Computed values

| Compound | Space group | System | measured | Theory | Remark | Result |
|---|---|---|---|---|---|---|
| YInO3 (yttrium indium oxide) | Pnma | (010) plane strained biaxially by -0.8% | - | GGA-PBEsol | - | lowest q = 0 optical phonon frequency ν_opt (minus sign if imaginary) 52.74 cm^-1; ⟨ε∞⟩ 4.643; directionally averaged long-wavelength refractive index 2.155 |
| Ca2Ag | I4/mcm | - | - | PET-OMat-S (machine-learned potential) | - | E_form -0.3 eV atom⁻¹ |
| BaCu2TiTe3Se | P1 | - | - | GGA-PBEsol | - | directionally averaged hole effective mass (harmonic mean) 0.373 m_e; Hill shear modulus 14.65 GPa; Young's modulus (Voigt–Reuss–Hill average) 38.45 GPa; ν_VRH 0.312; polycrystalline P-wave velocity 3.103 km/s |
| MgSnTe2 | R-3m | - | - | GGA-PBEsol | - | density of electronic states g(E) within roughly 0.2 eV on either side of the Fermi level 0.028 states/eV per atom |
| LaRu2Si2B | P4/mmm | - | - | PET-OMat-S (machine-learned potential) | - | incompressibility 156 GPa |
| AgBSeS | Cc | - | - | vdW-DF3-opt1 | - | directionally averaged hole effective mass (harmonic mean) 0.625 m_e; energy of mixing ΔE_mix (reference states: AgBS2 and AgBSe2, both in space group C2/c) 1.596 meV per atom |
| Sc4AgAl3 | I4/mmm | - | - | r2SCAN-L | - | density of electronic states g(E) within roughly 0.2 eV on either side of the Fermi level 0.643 states/eV per atom |
| Mn (manganese) | R-3m | P = 15 GPa | - | r²SCAN | - | lowest q = 0 optical phonon frequency ν_opt (minus sign if imaginary) 125.5 cm^-1 |
| Ga4NP2As | I-42m | +3.6% shear strain between [110] and [001] | - | HSE | - | calculated minimum direct energy gap 1.418 eV; energy difference ΔE with respect to the unstrained lattice 6.014 meV per atom; shearing stress (τ) 2.941 GPa |
| TaCu2In | Fm-3m | +3% biaxial strain in the (110) plane, other dimensions held | - | vdW-DF3-opt1 | - | density of electronic states g(E) within roughly 0.2 eV on either side of the Fermi level 0.536 states/eV per atom; Fermi velocity averaged over the Fermi surface 3.284 10⁵ m/s |
| In3TeS2 | C2/m | - | - | PET-OMAD-S+D3(BJ) (machine-learned potential) | - | E_form -0.4 eV atom⁻¹ |
| ZrTaFe2 | P4/mmm | - | - | PET-OMat-S (machine-learned potential) | - | E_form -0.2 eV atom⁻¹ |
| PtS2 (platinum disulfide) | R-3m | (0001) plane strained biaxially by -2.4% | unstrained PtS2 (P-3m1): volume 18.26 Å³/atom (diffraction) | rev-vdW-DF2 | - | cell volume per atom 19 Å3/atom |
| Ti2Pt3Ga | P4/mmm | - | - | LDA | - | cell volume per atom 15 Å3/atom |
| ordered In0.5Al0.5Te | Cc | - | - | GGA-PBEsol | - | E_form -0.3 eV atom⁻¹ |
| TaVSn | Imma | - | - | GGA-PBEsol | without LO-TO splitting | highest-frequency Γ mode without LO–TO splitting 390 cm^-1 |